Simulation summary

We ran HSE06 on BiCd2Ag3O6 (C2/m, no. 12) (-1% isotropic strain within the (010) plane) and found that its energy relative to the unstrained cell is 2.156 meV/atom and its mean in-plane stress, positive in tension is -2.204 GPa.

We ran vdW-DF on Si2CGe (Pmm2, no. 25) (uniaxially strained by -2.25% along [010], zero transverse strain) and found that its density of states within about 0.2 eV of the Fermi level is 0.051 states/eV per atom, its energy relative to the unstrained cell is 5.303 meV/atom and its uniaxial stress, positive in tension is -4.667 GPa.

When Cd2Sn2SeTe3 (Pm, no. 6) is calculated with r2SCAN, the mean distance from Sn to its 3 nearest neighbours is 3.007 Å.

When Rh3Ca2As (R-3m, no. 166) (-0.5% isotropic strain within the (0001) plane) is calculated with r2SCAN, the volume is 17 Å³ per atom.

When Al2V (Cmmm, no. 65) is calculated with HSE12s (remark: without LO-TO splitting), the highest zone-center phonon is 410 cm⁻¹.

When Cu2GeS3 (P31m, no. 157) is calculated with PET-OMat-S (machine-learned potential), the shear modulus (Hill average) is 18.58 GPa, the Young's modulus (Hill average) is 51.03 GPa, the elastic constant C11 is 90.49 GPa, the elastic constant C12 is 63.89 GPa, the elastic constant C13 is 41.74 GPa and the elastic constant C33 is 129.6 GPa.

We ran r2SCAN on Sn2Ca3O7 (Cmmm, no. 65) and found that its density is 4.796 g/cm³, its mean distance to the nearest neighbour is 2.164 Å, its lattice constant a is 4.061 Å, its lattice constant b is 20.44 Å, its lattice constant c is 3.918 Å and its mean distance from the Ca site to its first shell of neighbours is 2.770 Å.

When AgBaGe3 (I4mm, no. 107) is calculated with PET-OMAD-S (machine-learned potential), the lowest optical phonon at the zone centre (negative if imaginary) is 75.04 cm⁻¹.

When SnCu2BeTe4 (I-4, no. 82) is calculated with HSE06, the calculated band gap is 0.9 eV.

When Ga2Fe2Ge (P-3m1, no. 164) is calculated with r2SCAN+rVV10 (remark: not the ground state), the formation energy is 0.0 eV per atom.

When AlIrRuTa (Pmmm, no. 47) is calculated with HSEsol, the calculated band gap is 0.0 eV.

We ran Stillinger-Weber (force field) on Cd2ZnHgTe4 (Pmm2, no. 25) and found that its volume is 32 Å³ per atom.

We ran PBEsol0 on AlGaIn2Sb3As (P1, no. 1) (+2% biaxial (001) strain at constant perpendicular cell length) and found that its calculated smallest direct gap is 1.266 eV, its energy relative to the unstrained cell is 9.128 meV/atom and its mean in-plane stress, positive in tension is 2.395 GPa.

When Zr2S2SeTe (P3m1, no. 156) (using the Pt2S2SeTe cell parameters) is calculated with r2SCAN+rVV10, the lowest optical phonon at the zone centre (negative if imaginary) is 63.63 cm⁻¹.

When Ga4GeAs2Se (I-42m, no. 121) is calculated with evGW0@r2SCAN, the calculated band gap is 1.4 eV.

When CmNi2 (Fd-3m, no. 227) is calculated with HSEsol, the density of states within about 0.2 eV of the Fermi level is 0.235 states/eV per atom and the largest spin moment on one atom is 6.774 μB.

We ran r2SCAN on Ni3Ru3MoNb2W3 (P-1, no. 2) and found that its volume is 14 Å³ per atom.

We ran vdW-DF-cx on Al4GaPSb4 (R3m, no. 160) (remark: doubtful: it includes the strain energy of another functional's geometry) and found that its formation energy is -0.2 eV per atom.

When Mo (Im-3m) (+0.8% biaxial strain in the (111) plane) is calculated with PBEsol+DMFT, the largest lasting moment of a d shell in the paramagnet is 0.087 μB, the largest instantaneous moment of a d shell is 1.750 μB and the mass enhancement of the quasiparticles is 1.103.

We ran GW (G₀W₀@r2SCAN) on Al5ScN6 (P-4m2, no. 115) (+0.8% isotropic strain within the (110) plane) and found that its calculated smallest direct gap is 4.217 eV.

When Ge3S4Se2 (C2/m) is calculated with rVV10, the density of states within about 0.2 eV of the Fermi level is 0.131 states/eV per atom, the shear modulus (Hill average) is 18.66 GPa, the Young's modulus (Hill average) is 48.23 GPa and the Poisson's ratio (Hill average) is 0.292.

We ran PBEsol on PbCaO3 (R-3, no. 148) (using the CaSnO3 cell parameters) (remark: without LO-TO splitting) and found that its highest zone-center phonon is 600 cm⁻¹.

When Zn4Cd2Se4STe (P1, no. 1) is calculated with SCAN+rVV10 (remark: doubtful: it includes the strain energy of another functional's geometry), the formation energy is -0.7 eV per atom.

When HfCaNa2Te4 (P2/m, no. 10) is calculated with optB88-vdW, the volume is 31 Å³ per atom.

When BiAuSr2O6 (C2/m, no. 12) (-0.8% isotropic strain within the (010) plane) is calculated with HISS, the calculated smallest direct gap is 3.701 eV.

When LaH2Br (R-3m, no. 166) (external pressure of 1.5 GPa) is calculated with HSE06+D3, the calculated band gap is 3.2 eV.

When Y3SbTe2 (P-3m1, no. 164) (using the In3SbTe2 cell parameters) is calculated with SCAN, the density of states within about 0.2 eV of the Fermi level is 0.471 states/eV per atom.

When BaMn2BiAs (I4mm) is calculated with PBEsol (remark: not the ground state), the lowest optical phonon at the zone centre (negative if imaginary) is 75.75 cm⁻¹.

We ran HSE06 on open-framework Si (Si24) (-0.5% isotropic strain within the (010) plane) and found that its volume is 21 Å³ per atom. Experiment gives unstrained Si (Fd-3m) a volume of 20.02 Å³/atom (298 K, diffraction).

We ran r2SCAN on SnNi2Zr (P63/mmc, no. 194) and found that its resistivity from phonons at 300 K (in the basal plane) is 26.81 μΩ cm, its resistivity from phonons at 300 K (along c) is 83.81 μΩ cm, its electron-phonon coupling constant λ is 0.377 and its electrons' mean free path at 300 K is 5.862 nm.

When Al3AsSb2 (P3m1, no. 156) is calculated with PET-OMAD-S (machine-learned potential), the shear modulus (Hill average) is 29.60 GPa, the Young's modulus (Hill average) is 75.14 GPa, the elastic constant C11 is 98.40 GPa, the elastic constant C12 is 33.60 GPa, the elastic constant C13 is 29.08 GPa and the elastic constant C33 is 107.9 GPa.

When Al3CuNi2 (P2/m, no. 10) is calculated with EAM (force field), the volume is 14 Å³ per atom.